Calculated properties

monoclinic In3Al3P5Bi (space group #8); r²SCAN; ΔEf -0.4 eV per atom
LaFBr2 (space group P63/mmc); BEEF-vdW; mean atomic volume 29 Å3/atom
orthorhombic In2S2Se (space group #44); r²SCAN (remark: without LO-TO splitting); highest Γ-point phonon frequency 302 1/cm
rhombohedral Cd5Mg2Se2Te5 (space group #160); GGA-PBEsol; directionally averaged hole effective mass (harmonic mean) 0.206 m0
RbSbCl3F (space group P1); HSE (remark: without LO-TO splitting); highest Γ-point phonon frequency 539 1/cm
InGa3N3Sb (space group P3m1); PET-MAD-S 1.6 (machine-learned potential) (remark: doubtful: the cell is unstable against strain in DFT); compression modulus 71 GPa
hexagonal LuIr intermetallic (space group #194), -1.2% [0001] uniaxial strain; AM05; density of states within about 0.2 eV of the Fermi energy 0.960 states/eV per atom; mean magnitude of the group velocity on the Fermi surface 3.967 10⁵ m/s; elastic strain energy 0.800 meV/atom; uniaxial stress (tension positive) -1.470 GPa
Ca2GeO4 (space group Pbam); GGA-PBEsol; mean atomic volume 12 Å3/atom [lab value: Ca2GeO4 (Pnma): volume 14.46 Å³/atom (295 K, diffraction)]
Ta2V2GeSi (space group P4mm); AM05; density of states within about 0.2 eV of the Fermi energy 0.536 states/eV per atom
cubic Sr2Au intermetallic (space group #225), in the unit cell of Ba2Au; LDA; density of states within about 0.2 eV of the Fermi energy 0.993 states/eV per atom; mean magnitude of the group velocity on the Fermi surface 3.684 10⁵ m/s
monoclinic cesium sodium indium iodide (Cs2NaInI4) (space group #10); GGA-PBEsol; compression modulus 13 GPa
cubic SrSiF6 (strontium hexafluorosilicate) (space group #225), in the unit cell of SrTiF6; GGA-PBEsol; static dielectric constant κ 7
tetragonal scandium indium aluminum nitride (ScInAl2N4) (space group #115), (001) plane strained biaxially by +0.8%; GGA-PBEsol; elastic strain energy 0.854 meV/atom; half-trace of the in-plane stress tensor (compression negative) 1.376 GPa
pyrite-type zinc diselenide; HSE; computed band gap 1.7 eV
monoclinic Gd2Si2O7 (gadolinium pyrosilicate) (space group #12), (100) plane strained biaxially by -0.75%; r²SCAN; net spin moment 1.3 μ_B/atom
trigonal Zr2HfS4Se2 (space group #164); PET-OMat-S+D3(BJ) (machine-learned potential); compression modulus 41 GPa
cubic cesium rubidium mercury telluride (CsRbHgTe) (space group #216); SCAN; electron band mass 0.35 m0
rhombohedral perovskite cesium germanium iodide; GGA-PBEsol; lowest zone-centre optic mode frequency (negative when imaginary) 33.67 1/cm
rhombohedral strontium iridium germanide (SrIrGe2) (space group #166), (0001) plane strained biaxially by +2.25%; PET-OMAD-S (machine-learned potential) (remark: without LO-TO splitting); highest Γ-point phonon frequency 177 1/cm
K3AuSe2 (space group R-3c); GGA-PBEsol; static dielectric constant κ 7
trigonal barium strontium arsenide (BaSr2As2) (space group #164); mTASK; electron band mass 0.79 m0
WC-type vanadium nitride; PBEsol+DMFT; largest long-lived d-shell local moment in the paramagnetic state 0.035 Bohr magnetons; largest instantaneous d-shell magnetic moment 1.662 Bohr magnetons; mass enhancement m*/m 1.228
trigonal strontium magnesium nitride (SrMg2N2) (space group #164), -0.75% [1-100] uniaxial strain; MN12-SX; computed band gap 3.1 eV
trigonal Bi4S4ICl3 (space group #156); HSE06+D3(BJ); ΔEf -0.7 eV per atom
L21 SnCo2Fe; PBEsol+SOC; net spin moment 1.4 μ_B/atom [lab value: SnCo2Fe (Fm-3m): saturation moment per atom 1.295 μB (film, 5 K, magnetometry)]
LaZnSn2 (space group P4/nmm); GGA-PBEsol; mean atomic volume 25 Å3/atom
Ca2LaTaO6 (space group C2/m); GGA-PBEsol; directionally averaged hole effective mass (harmonic mean) 2.182 m0; Voigt–Reuss–Hill shear modulus 52.29 GPa; aggregate Young's modulus Y (VRH) 139.3 GPa; Voigt-Reuss-Hill Poisson ratio ν_VRH 0.333; polycrystalline longitudinal elastic wave velocity vl 5.966 km s⁻¹
tetragonal YPt2Cu intermetallic (space group #123), in the unit cell of YPt2Pd; AM05; density of states within about 0.2 eV of the Fermi energy 0.189 states/eV per atom; mean magnitude of the group velocity on the Fermi surface 6.854 10⁵ m/s
orthorhombic aluminum bismuth selenide (Al5Bi3Se3) (space group #25); SevenNet-l3i5 (machine-learned potential); mean atomic volume 31 Å3/atom
rhombohedral TlLi2AsCl6 (space group #148); GGA-PBEsol; ΘD (elastic) 192.9 K
IrGe (space group P4/nmm), on the lattice of NiGe; HSE; computed band gap 0.0 eV [lab value: unstrained IrGe (phase not stated): band gap 0 eV (a metal, no gap)]
orthorhombic MnFe intermetallic (space group #65); GGA-PBEsol (remark: doubtful); mean atomic volume 10 Å3/atom